formula & space group & case & method & remark & ΔEf [eV/atom] & experiment \\
\hline
Al4AsP3 & P-43m & - & PET-MAD-S 1.6 (machine-learned potential) & - & -0.70 & - \\
Au4As5P & Cm & - & PET-OMat-S (machine-learned potential) & - & -0.02 & - \\
CoSnO3 & R-3 & - & revTPSS & doubtful: it includes the strain energy of another functional's geometry & -1.32 & - \\
NbW3S4Te4 & R3m & - & r2SCAN+D3(BJ)-ATM & doubtful: it includes the strain energy of another functional's geometry & -0.57 & - \\
LuTe & P63/mmc & - & PBE & - & -1.12 & - \\
Sb4SeS5 & - & two-dimensional crystal & PET-OMAD-S (machine-learned potential) & - & -0.24 & - \\
Zn5CdS2Se4 & R3 & - & MACE-MPA-0 (machine-learned potential) & - & -0.71 & - \\
SiAs2O7 & P21/c & - & MACE-MPA-0 (machine-learned potential) & - & -1.63 & - \\
NaCu4SO3 & P3m1 & - & WC & doubtful: it includes the strain energy of another functional's geometry & -0.43 & - \\
AsN & Cmc21 & two-dimensional crystal, number of layers: 1 & LDA & - & 0.21 & - \\
Cd3Ga2SnO8 & Cm & - & PBE & - & -1.42 & - \\
Janus PtSSe & P3m1 & sheet, 1 layer & LDA & - & -0.38 & - \\
CaPt3O4 & Pm-3n & - & PBE & - & -1.05 & - \\
ZnZrO3 & R3c & - & LDA & doubtful: it includes the strain energy of another functional's geometry & -2.98 & - \\
SbSeI & Pnma & - & PET-MAD-S 1.6+D3(BJ) (machine-learned potential) & - & -0.48 & formation enthalpy -77.31 kJ/mol (powder, 298 K, electromotive force) \\
Ag2InSn & P4/mmm & - & PBE & - & 0.05 & - \\
In3Al3S2Se4 & Cm & - & PBEsol+D3(BJ) & doubtful: it includes the strain energy of another functional's geometry & -0.57 & - \\
rock-salt MgSe & Fm-3m & - & PBEsol & - & -1.26 & formation enthalpy -272 kJ/mol (NaCl type (B1), 298 K) \\
PtCuSn2 & P-3m1 & - & LDA & - & -0.36 & - \\
Sn2Si3Ge11 & Pm & - & r2SCAN+rVV10 & - & 0.07 & - \\
In4GaSb5 & Imm2 & - & PBEsol & - & -0.08 & - \\
HfSTe & P3m1 & two-dimensional crystal, number of layers: 1 & rev-vdW-DF2 & - & -1.28 & - \\
MoMn & Cmmm & - & PBE & - & 0.12 & - \\
Be2Zn4S3Se3 & Cm & - & PET-OMat-S (machine-learned potential) & - & -0.79 & - \\
LuIn3 & Pm-3m & - & PBE & doubtful: it includes the strain energy of another functional's geometry & -0.28 & - \\
Hf2ZrSe4Te2 & C2/m & two-dimensional crystal, number of layers: 1 & PBE+D3(BJ) & - & -1.04 & - \\
lautite (CuAsS) & Pnma & - & LDA & doubtful: it includes the strain energy of another functional's geometry & -0.18 & formation enthalpy -0.222 eV per atom (at 298 K, by electromotive force measurements) \\
Be9MgGa2 & P-62m & - & PBEsol & - & 0.33 & - \\
zinc-blende SnC & - & - & PET-MAD-S 1.6 (machine-learned potential) & - & 0.73 & - \\
BiSbTe3 & C2/m & two-dimensional crystal, number of layers: 1 & vdW-DF-C09 & - & -0.09 & - \\
LuYNi2In & Amm2 & - & PBE & doubtful: it includes the strain energy of another functional's geometry & -0.50 & - \\
Ru2GaP & P21 & - & PET-MAD-S 1.6 (machine-learned potential) & - & -0.49 & - \\